With DFT-PBEsol, we obtain for ordered In0.75Ga0.25P0.75As0.25 [R3m] (-1% biaxial strain in the (0001) plane) an a of 4.074 Å, a unit-cell parameter c of 40.70 Å, a ρ_calc of 4.956 g/cc, an average nearest-neighbour interatomic distance of 2.478 Å, a min. P–1NN distance of 2.354 Å and a longest P–neighbour distance in the first coordination sphere of 2.544 Å.
Calculations on LaTiO2S [P4/mmm] with DFT-PBE yield an a of 4.001 Å, a unit-cell parameter c of 4.800 Å, a ρ_calc of 5.422 g/cc and an average nearest-neighbour interatomic distance of 2.246 Å.
With DFT-PBE, we obtain for cubic BaTiO3 [Pm-3m] an a of 4.016 Å, a ρ_calc of 5.978 g/cc, an average nearest-neighbour interatomic distance of 2.174 Å, a min. Ba–1NN distance of 2.840 Å and a longest Ba–neighbour distance in the first coordination sphere of 2.840 Å. Measurements on it find a = 3.996 Å (cubic perovskite) and a density of 6 g/cm³ (cubic perovskite, approximate).
Calculations on ordered BaZr0.5Ti0.5O3 [P4/mmm] with DFT-PBE yield an a of 5.830 Å, a unit-cell parameter c of 4.160 Å, a ρ_calc of 5.986 g/cc, an average nearest-neighbour interatomic distance of 2.206 Å, a min. Ti–1NN distance of 1.998 Å and a longest Ti–neighbour distance in the first coordination sphere of 2.080 Å.
Calculations on SnPt3S4Se4 [P2/m] with rVV10 yield an a of 6.477 Å, a b lattice parameter of 3.740 Å, a unit-cell parameter c of 10.72 Å, a ρ_calc of 7.339 g/cc, an average nearest-neighbour interatomic distance of 2.524 Å and a ∠(a, c) of the conventional cell of 90.37 degrees.
Calculations on NbPI [P-6m2] (+0.5% biaxial strain in the (0001) plane) with PBE+D3(BJ) yield an a of 3.564 Å, a unit-cell parameter c of 11.77 Å, a ρ_calc of 6.431 g/cc, an average nearest-neighbour interatomic distance of 2.657 Å, a min. Nb–1NN distance of 2.497 Å and a longest Nb–neighbour distance in the first coordination sphere of 2.817 Å.
Calculations on Cs6OCl4 [R-3c] with DFT-PBE yield an a of 13.58 Å, a unit-cell parameter c of 16.95 Å, a ρ_calc of 3.516 g/cc and an average nearest-neighbour interatomic distance of 3.135 Å. Measurements on it find a = 13.247, c = 16.58 Å (diffraction).
With DFT (LDA), we obtain for ordered In0.25Ga0.75Sb [R3m] an a of 4.350 Å, a unit-cell parameter c of 42.66 Å, a ρ_calc of 5.780 g/cc and an average nearest-neighbour interatomic distance of 2.637 Å.
Calculations on Pt2CuAl6 [P-3m1] (at 2 GPa) with DFT (r2SCAN) yield an a of 4.088 Å, a unit-cell parameter c of 10.22 Å, a ρ_calc of 6.912 g/cc, an average nearest-neighbour interatomic distance of 2.506 Å, a min. Al–1NN distance of 2.481 Å and a longest Al–neighbour distance in the first coordination sphere of 2.982 Å.
With DFT-PBEsol, we obtain for HfO2 [P4_2/nmc] (-0.5% biaxial strain in the (001) plane) an a of 3.534 Å, a unit-cell parameter c of 5.143 Å, a ρ_calc of 10.88 g/cc, an average nearest-neighbour interatomic distance of 2.052 Å, a min. O–1NN distance of 2.052 Å and a longest O–neighbour distance in the first coordination sphere of 2.052 Å. Experimentally, unstrained HfO2 (phase not stated) has a density of 10.2 g/cm³.
Calculations on YSc2In2N5 [Immm] with DFT-PBE yield an a of 3.301 Å, a b lattice parameter of 4.708 Å, a unit-cell parameter c of 16.47 Å, a ρ_calc of 6.208 g/cc, an average nearest-neighbour interatomic distance of 2.292 Å and a min. N–1NN distance of 2.235 Å.
Calculations on ordered Sn0.5Ge0.5Se2 [P-3m1] (+2.4% uniaxial strain along [0001]) with r2SCAN+D3(BJ) yield an a of 3.706 Å, a unit-cell parameter c of 12.64 Å, a ρ_calc of 5.604 g/cc, an average nearest-neighbour interatomic distance of 2.637 Å, a min. Sn–1NN distance of 2.682 Å and a longest Sn–neighbour distance in the first coordination sphere of 2.682 Å.
With DFT (r2SCAN), we obtain for ordered Hf0.5Zr0.5O2 [Pc] (at 12 GPa) an a of 4.975 Å, a b lattice parameter of 5.189 Å, a unit-cell parameter c of 5.060 Å, a ρ_calc of 8.558 g/cc, an average nearest-neighbour interatomic distance of 2.040 Å and a min. O–1NN distance of 2.005 Å.
With PBE+U, we obtain for YAgMnO4 [Pbcm] an a of 12.50 Å, a b lattice parameter of 5.381 Å and a unit-cell parameter c of 5.230 Å.
Calculations on ordered Sc0.5In0.5N [R-3m] (at 12 GPa) with DFT-PBEsol yield an a of 3.196 Å, a unit-cell parameter c of 15.26 Å, a ρ_calc of 6.928 g/cc, an average nearest-neighbour interatomic distance of 2.223 Å, a min. In–1NN distance of 2.279 Å and a longest In–neighbour distance in the first coordination sphere of 2.279 Å.
Calculations on Pd2GeSi [P21] (-1.6% biaxial strain in the (001) plane) with DFT-PBEsol yield an a of 4.873 Å, a b lattice parameter of 4.631 Å, a unit-cell parameter c of 5.324 Å, a ρ_calc of 8.707 g/cc, an average nearest-neighbour interatomic distance of 2.465 Å and a min. Ge–1NN distance of 2.606 Å.
Calculations on Nb2O5 [Cmmm] (+2.4% uniaxial strain along [100]) with DFT-PBE yield an a of 3.943 Å, a b lattice parameter of 13.01 Å, a unit-cell parameter c of 3.877 Å, a ρ_calc of 4.439 g/cc, an average nearest-neighbour interatomic distance of 1.952 Å and a min. Nb–1NN distance of 1.911 Å. Experiment gives unstrained Nb2O5 (phase not stated) a density of 4.6 g/cm³ (given as specific gravity).
Calculations on Ga5AlAs6 [P3m1] (+1.6% uniaxial strain along [1-100]) with DFT-PBE yield an a of 4.120 Å, a unit-cell parameter c of 19.89 Å, a ρ_calc of 4.734 g/cc, an average nearest-neighbour interatomic distance of 2.494 Å, a min. Al–1NN distance of 2.483 Å and a longest Al–neighbour distance in the first coordination sphere of 2.506 Å.
With DFT-PBE, we obtain for Hf3BC2 [I4/mmm] an a of 3.330 Å, a unit-cell parameter c of 14.08 Å, a ρ_calc of 12.13 g/cc, an average nearest-neighbour interatomic distance of 2.303 Å, a min. B–1NN distance of 2.355 Å and a longest B–neighbour distance in the first coordination sphere of 2.392 Å.
With DFT-PBEsol, we obtain for CuInO3 [R3m] an a of 3.401 Å, a unit-cell parameter c of 16.94 Å, a ρ_calc of 6.648 g/cc and an average nearest-neighbour interatomic distance of 1.934 Å.
Calculations on A15 Nb3Pt with DFT-PBEsol yield an a of 5.126 Å, a ρ_calc of 11.69 g/cc and an average nearest-neighbour interatomic distance of 2.638 Å. In the lab, it shows a = 5.15 Å (experimental value quoted from earlier compilations) and a density of 11.5 g/cm³.
With DFT-PBEsol, we obtain for ordered Mg0.25Zn0.75O [Amm2] an a of 3.236 Å, a b lattice parameter of 6.451 Å, a unit-cell parameter c of 9.079 Å, a ρ_calc of 4.985 g/cc, an average nearest-neighbour interatomic distance of 1.969 Å and a min. O–1NN distance of 1.961 Å.
With DFT-PBEsol, we obtain for Co2OS [P3m1] an a of 3.163 Å, a unit-cell parameter c of 5.571 Å, a ρ_calc of 5.710 g/cc and an average nearest-neighbour interatomic distance of 1.947 Å.
Calculations on Sr2PtO2S2 [Imm2] (-1% uniaxial strain along [001]) with DFT-PBE yield an a of 4.137 Å, a b lattice parameter of 4.609 Å, a unit-cell parameter c of 14.02 Å, a ρ_calc of 5.796 g/cc, an average nearest-neighbour interatomic distance of 2.276 Å and a min. O–1NN distance of 2.035 Å.
Calculations on ordered AgTa0.5Nb0.5O3 [R3] (-2% biaxial strain in the (0001) plane) with DFT-PBE yield an a of 5.458 Å, a unit-cell parameter c of 14.26 Å, a ρ_calc of 7.929 g/cc, an average nearest-neighbour interatomic distance of 2.021 Å, a min. Nb–1NN distance of 1.930 Å and a longest Nb–neighbour distance in the first coordination sphere of 2.086 Å.
With DFT-PBE, we obtain for PtPd2NiGe4 [Pm] (+1% biaxial strain in the (001) plane) an a of 5.750 Å, a b lattice parameter of 3.667 Å, a unit-cell parameter c of 6.110 Å, a ρ_calc of 9.759 g/cc, an average nearest-neighbour interatomic distance of 2.473 Å and a min. Pd–1NN distance of 2.445 Å.
With DFT-PBE, we obtain for Ag3AsSe3 [R3c] (-1% biaxial strain in the (0001) plane) an a of 11.31 Å, a unit-cell parameter c of 9.503 Å, a ρ_calc of 6.018 g/cc, an average nearest-neighbour interatomic distance of 2.501 Å, a min. Ag–1NN distance of 2.559 Å and a longest Ag–neighbour distance in the first coordination sphere of 2.864 Å. In experiments on unstrained Ag3AsSe3 (R3c), a = 11.299, c = 8.759 Å (diffraction).
With DFT-PBEsol, we obtain for ordered CrSe0.5Te0.5 [Amm2] an a of 6.038 Å, a b lattice parameter of 3.881 Å, a unit-cell parameter c of 6.578 Å, a ρ_calc of 6.691 g/cc, an average nearest-neighbour interatomic distance of 2.628 Å and a min. Cr–1NN distance of 2.588 Å.
With PBE+U, we obtain for Ni2AsO5 [I4_1/amd] an a of 5.569 Å and a unit-cell parameter c of 12.26 Å.
With DFT-PBE, we obtain for Ti3VO8 [Cm] (-1% biaxial strain in the (001) plane) an a of 12.16 Å, a b lattice parameter of 3.725 Å, a unit-cell parameter c of 6.645 Å, a ρ_calc of 3.719 g/cc, an average nearest-neighbour interatomic distance of 1.839 Å and a min. V–1NN distance of 1.665 Å.
With DFT-PBEsol, we obtain for ordered PbSe0.8Te0.2 [I-4m2] an a of 4.867 Å, a unit-cell parameter c of 34.14 Å, a ρ_calc of 6.076 g/cc and an average nearest-neighbour interatomic distance of 2.955 Å.
Calculations on Ba2AuInCl8 [P4mm] (at 2 GPa) with PBE+D3(BJ) yield an a of 4.966 Å, a unit-cell parameter c of 12.51 Å, a ρ_calc of 4.684 g/cc, an average nearest-neighbour interatomic distance of 2.713 Å, a min. Ba–1NN distance of 3.034 Å and a longest Ba–neighbour distance in the first coordination sphere of 3.711 Å.